Calculated properties

* LaAgPt2Al2 (Cccm): r2SCAN-L (remark: doubtful) density of states within about 0.4 eV of the Fermi level 0.562 states/eV per atom
* Co4HfNbSi4 (Cmmm), +1.6% uniaxial strain along [100]: hybrid DFT (HSE06) lowest optical phonon at the zone centre (negative if imaginary) 119.7 cm⁻¹
* Cu$_{2}$SnTe$_{3}$ (No. 44), at 6 GPa: DFT (r2SCAN) (remark: without LO-TO splitting) highest zone-center phonon frequency 215 cm⁻¹
* TiTaGe$_{2}$ (No. 47): DFT (LDA) formation energy -0.27 eV per atom
* Ge2As2Te5 (P-3m1): r2SCAN+rVV10 lattice constant a 4.113 Å, lattice constant c 16.86 Å, density 6.273 g/cm³, mean distance to the nearest neighbour 2.886 Å, shortest distance from Ge to its first shell of neighbours 2.926 Å, longest distance from Ge to its first shell of neighbours 2.959 Å [experimental value: a = 4.084, c = 17.01 Å (trigonal), density 6.3 g/cm³ (trigonal, X-ray density)]
* Ga2TeSe (P-6m2), -2.4% uniaxial strain along [11-20]: DD-r2SCANH+SOC calculated band gap 1.25 eV [experimental value: GaTe0.5Se0.5 (alloy, monoclinic, C2/m): band gap 1.8 eV (nanostructure, photoluminescence)]
* ordered HgS$_{0.25}$Te$_{0.75}$ (No. 156): PET-OMat-S (machine-learned potential) (remark: without LO-TO splitting) highest zone-center phonon frequency 224 cm⁻¹
* Mg$_{2}$Zn$_{4}$S$_{5}$Te (No. 143): r2SCAN+SOC formation energy -1.12 eV per atom
* K2Cd2OSe2 (C2/m), +1.5% biaxial strain in the (010) plane: hybrid DFT (HSE06) calculated smallest direct gap 2.187 eV, energy relative to the unstrained cell 1.947 meV/atom, mean in-plane stress, positive in tension 0.789 GPa
* CsKPdCl$_{4}$ (No. 47), biaxially strained by -3% in the (001) plane: DFT-PBEsol lowest optical phonon at the zone centre (negative if imaginary) 56.42 cm⁻¹, mean electronic relative permittivity 2.856, long-wavelength refractive index (mean over directions) 1.690
* ordered Au$_{2}$Sb$_{0.5}$P$_{0.5}$Bi (No. 82): MACE-MPA-0 (machine-learned potential) (remark: without LO-TO splitting) highest zone-center phonon frequency 381 cm⁻¹
* Ta$_{2}$GeC (No. 160): mBEEF formation energy -0.45 eV per atom
* Zr$_{3}$S$_{2}$Se$_{4}$ (No. 156): HSE06+D3(BJ) calculated smallest direct gap 1.717 eV
* Ru (ruthenium): DFT (r2SCAN) density of states within about 0.4 eV of the Fermi level 0.798 states/eV per atom, shear modulus (Hill average) 205.3 GPa, Young's modulus (Hill average) 512.8 GPa, elastic constant C11 607.0 GPa, elastic constant C12 200.7 GPa, elastic constant C13 194.2 GPa [experimental value: shear modulus 168.6 GPa, Young's modulus 432 GPa (hcp), C11 562.6 GPa (hcp, single crystal, 298 K, adiabatic), C12 187.8 GPa (hcp), C13 167.4 GPa (hexagonal, single crystal, 293 K, ultrasonic)]
* NbRu$_{5}$Si$_{4}$ (No. 123): PET-MAD-S 1.6 (machine-learned potential) (remark: without LO-TO splitting) highest zone-center phonon frequency 429 cm⁻¹
* BaSb (No. 187): DFT (r2SCAN) lattice constant a 5.458 Å, lattice constant c 6.778 Å, density 4.920 g/cm³, mean distance to the nearest neighbour 3.284 Å
* RuGa2 (Fddd), +1.5% biaxial strain in the (001) plane: DFT (r2SCAN) energy relative to the unstrained cell 5.374 meV/atom, mean in-plane stress, positive in tension 4.208 GPa
* RuCu (No. 123): DFT (LDA) formation energy 0.40 eV per atom
* BeZnCdS$_{2}$Se (No. 4): DFT (r2SCAN) mean distance from Be to its 4 nearest neighbours 2.160 Å, mean distance from Zn to its 4 nearest neighbours 2.366 Å
* CuPd$_{2}$Sn (No. 225): PET-OMat-S (machine-learned potential) (remark: without LO-TO splitting) highest zone-center phonon frequency 171 cm⁻¹
* PbHg$_{2}$ZnTeS$_{3}$ (No. 25): hybrid DFT (HSE06) calculated band gap 1.79 eV
* TiV$_{4}$W (No. 216): PET-OMat-S (machine-learned potential) formation energy -0.04 eV per atom
* CoIr$_{3}$Sb$_{4}$Te$_{4}$ (No. 146): DFT-PBEsol (remark: doubtful) mean electron effective mass 1.23 electron masses
* YCo$_{2}$SiAs (No. 107): DFT-PBEsol formation energy -0.86 eV per atom
* CrAgTe4 (P2/m): DFT-PBEsol (remark: not the ground state) volume 26.1 Å³ per atom
* ZrV$_{3}$Ru$_{4}$ (No. 229): DFT-PBEsol density of states within about 0.4 eV of the Fermi level 1.403 states/eV per atom, spin polarisation near the Fermi level 23.42 %, shear modulus (Hill average) 87.65 GPa, Young's modulus (Hill average) 234.3 GPa, highest zone-centre vibration of the computed cell 288.1 cm⁻¹, largest spin moment on one atom 0.495 μB
* Al$_{4}$N$_{3}$P (No. 215), at 8 GPa: DFT (r2SCAN) (remark: without LO-TO splitting) highest zone-center phonon frequency 620 cm⁻¹
* CaMg$_{5}$P$_{4}$ (No. 164): MS1 volume 20.6 Å³ per atom
* AgCuAl2Te4 (I-42m): DFT (LDA) bulk modulus 58 GPa
* Ge$_{3}$TeSe$_{8}$ (No. 166): r2SCAN+rVV10 formation energy -0.11 eV per atom
* CoAu$_{5}$ (No. 65): AM05 (remark: not the ground state; doubtful: it relaxed to a cell whose proportions differ from the given one's by over 8%) density of states within about 0.2 eV of the Fermi level 1.151 states/eV per atom, spin polarisation near the Fermi level -75.33 %, largest spin moment on one atom 1.772 μB
* La2AsTe (R-3m): DFT (r2SCAN) resistivity at 300 K 29.0 μΩ cm